Calculated properties

Compound	Symmetry	System	Method	Theoretical minimum direct band gap [eV]	experimental value
MgLu2GeO6	R-3, no. 148	-	HSE06	6.360	-
Sc2AlGaN4	C2/m	+1.2% biaxial strain in the (001) plane	DD-r²SCANH	2.893	-
CsBiS2	R3m, no. 160	using the TlBiS2 cell parameters	LDA	1.215	unstrained CsBiS2 (β, CsSbS2 type, P21/c): band gap = 1.43 eV
α-cadmium diphosphide	-	-1.5% strain applied along the [010] axis	PBEsol+D3	1.823	unstrained CdP2 (P43212): band gap = 2.02 eV (single crystal, 293 K)